First-principles data

## GaCrTeO6 (P42nm)
r2SCAN+U results
net magnetization: 0.00 μ_B/atom

## Cu3Zn2Ga (P-3m1)
G0W0@r2SCAN results
remark: a lower bound
hot-electron lifetime at 2 eV (G0W0): 32.9 fs
electron inelastic mean free path λ at 2 eV in the G0W0 approximation: 34.1 nm

## AgOCN (P21/m), (10-1)-oriented surface
r2SCAN+rVV10 results
surface energy per unit area: 0.22 J/m^2

## Zr7Cu10 (Cmce)
r²SCAN results
heat of formation: -0.18 eV per atom
measured: Zr7Cu10 (Aea2): formation enthalpy = -209.3 kJ/mol (high-temperature calorimetry)

## PdSi3P4 (P-43m)
r²SCAN results
net magnetization: 0.00 μ_B/atom

## RhPdIn2 (P4/mmm)
r2SCAN+rVV10 results
rigidity modulus: 35 GPa
E-modulus: 98 GPa

## CaTa2N4 (C2/m)
r²SCAN results
calculated E_g: 1.49 eV

## CuTe3 (Im-3m)
G0W0@r2SCAN results
hot-electron lifetime at 2 eV (G0W0): 8.5 fs
electron inelastic mean free path λ at 2 eV in the G0W0 approximation: 11.1 nm
electron inelastic mean free path λ at 5 eV in the G0W0 approximation: 3.7 nm
quasihole lifetime at 2 eV from one-shot GW: 3.3 fs
G0W0 hole inelastic mean free path at 2 eV: 0.6 nm

## Lu3GaN (Pm-3m)
r²SCAN results
V/N: 19.2 Å^3/atom

## Li3LaBi2Te2O12 (I41/acd)
r²SCAN results
calculated E_g: 3.42 eV

## GeRuO4 (Cmmm), temperature: 300
Boltzmann equation in r2SCAN results
mean relative phonon linewidth at 300 K (BTE, r2SCAN): 0.84 %
Wigner coherence term as a fraction of the total lattice thermal conductivity at 300 K (r2SCAN, Boltzmann transport): 0.51 %

## Li2HfTiRhIrGeSi (R3m), temperature: 900, bands: hse06, carriers: holes, doping: 19
AMSET without the carriers' screening of phonons (r2SCAN's bands fitted to HSE06's, with spin-orbit coupling) results
μ_h (AMSET, 900 K): 8 cm2/V·s
hole drift mobility along the second-best axis at T = 900 K from AMSET: 9 cm2/V·s
polar optical phonon (POP) fraction of intrinsic hole scattering at 900 K: 92 %
polar optical phonon scattering rate of holes in the pure crystal at 900 K: 147.3 per ps
hole mobility at p = 10¹⁹ cm⁻³ and 900 K (AMSET): 7 cm2/V·s
AMSET electrical conductivity at 900 K for a hole concentration of 10¹⁹ cm⁻³: 12 S/cm